MoTe<sub>2</sub>, isolated sheet | DFT-PBE | lowest optical phonon at the zone centre (negative if imaginary) 113.4 cm⁻¹
tetragonal TiHfSr<sub>3</sub>O<sub>7</sub> (I4mm) | DFT-PBE | calculated band gap 1.92 eV
cubic CoVSi (F-43m) | DFT-PBEsol | volume 12.9 Å³ per atom; vs experimental value: CoVSi (Pnma): volume 12.23 Å³/atom (293 K, diffraction)
MgSnO<sub>2</sub>, isolated sheet, in-plane ε<sub>xx</sub> = ε<sub>yy</sub> = +1% | DFT-r2SCAN | energy relative to the unstrained cell 0.789 meV/atom | mean in-plane stress, positive in tension 1.028 N/m
orthorhombic Al<sub>6</sub>NbTi (Cmmm), -1.5% strain applied along the [100] axis | DFT-PBE | longest distance from Nb to its first shell of neighbours 2.891 Å | mean transverse strain 0.169 %
cubic Ga<sub>4</sub>CdMgO<sub>8</sub> (F-43m), +2% isotropic strain within the (001) plane | DFT-PBE | volume 11.6 Å³ per atom
zinc-blende InP (F-43m), sheared by +2.4% between the [110] and [001] axes | PET-OMAD-S (machine-learned potential) | energy relative to the unstrained cell 2.029 meV/atom | shear stress 1.045 GPa
orthorhombic W<sub>3</sub>Hf<sub>2</sub>Ti<sub>3</sub>Si<sub>8</sub> (Pmm2) | PET-OMat-S (machine-learned potential) | shear modulus (Hill average) 50.43 GPa | Young's modulus (Hill average) 136.5 GPa
cubic HgCsBr<sub>3</sub> (Pm-3m), -2% strain applied along the [111] axis | DFT-r2SCAN | lattice constant a 5.600 Å | density 5.424 g/cm³ | mean distance to the nearest neighbour 3.025 Å | shortest distance from Hg to its first shell of neighbours 2.800 Å | longest distance from Hg to its first shell of neighbours 2.800 Å | mean transverse strain 0.724 %; vs experimental value: unstrained HgCsBr3 (E2_1 (perovskite type), Pm-3m): a = 5.78 Å (listed as cubic, diffraction)
SrO (P4/nmm) | PBEsol+D3(BJ) | calculated smallest direct gap 3.407 eV; vs experimental value: SrO (NaCl type, Fm-3m): smallest direct gap 5.79 eV (single crystal, 2 K, direct gap at X point)
rock-salt YAs (Fm-3m) | DFT-HSE06 | calculated band gap 0.00 eV
BaSnS2 (R-3m) | DFT-PBEsol | bulk modulus 53 GPa
cubic ordered Sn<sub>0.25</sub>Si<sub>0.75</sub>C (P-43m), -1% strain applied along the [111] axis | DFT-PBE | calculated band gap 1.71 eV
trigonal ordered Cd<sub>0.5</sub>Zn<sub>0.5</sub>S (P3m1), +4.5% isotropic strain within the (0001) plane | HSE06@PBE | calculated smallest direct gap 2.122 eV
trigonal ordered Cd<sub>0.75</sub>Hg<sub>0.25</sub>Te (P3m1), (0001)-plane biaxial strain: +1%, cell clamped out of plane | DFT-PBEsol | energy relative to the unstrained cell 1.704 meV/atom | mean in-plane stress, positive in tension 0.911 GPa
Ta2O5 (Cmmm), -1.6% biaxial strain in the (001) plane | DFT (LDA) (remark: doubtful) | electron effective mass 0.37 electron masses
L11 CuPt, +1% strain applied along the [0001] axis | PET-OMat-S (machine-learned potential) | energy relative to the unstrained cell 0.926 meV/atom | uniaxial stress, positive in tension 2.228 GPa
cubic Ga<sub>4</sub>Fe (Im-3m) | PET-OMat-S (machine-learned potential) | shear modulus (Hill average) 44.95 GPa | Young's modulus (Hill average) 115.2 GPa | elastic constant C11 142.1 GPa | elastic constant C12 60.79 GPa | elastic constant C44 48.07 GPa | highest zone-centre vibration of the computed cell 312.3 cm⁻¹
tetragonal ordered LiCl<sub>0.2</sub>Br<sub>0.8</sub> (I4/mmm) | DFT-PBE | volume 20.2 Å³ per atom
ScInO3 (R32), -3% biaxial strain in the (0001) plane | PBEsol0 | calculated band gap 5.30 eV
tetragonal Sn<sub>2</sub>YRbO<sub>6</sub> (I-42m) | DFT-PBEsol | hole mass (harmonic mean over directions) 1.199 m_e
trigonal ordered AlAs<sub>0.5</sub>Sb<sub>0.5</sub> (P3m1) | WC (remark: doubtful: the gap is so narrow that the bands may be inverted) | hole mass (harmonic mean over directions) 0.216 m_e
cubic ordered RbTa0.5Nb0.5S3 (Fm-3m, cubic) | PET-MAD-S 1.6+D3(BJ) (machine-learned potential) | bulk modulus 83 GPa
rhombohedral Mg<sub>2</sub>BVO<sub>6</sub> (R3), -3% strain applied along the [11-20] axis | DFT-PBEsol | mean transverse strain 0.810 %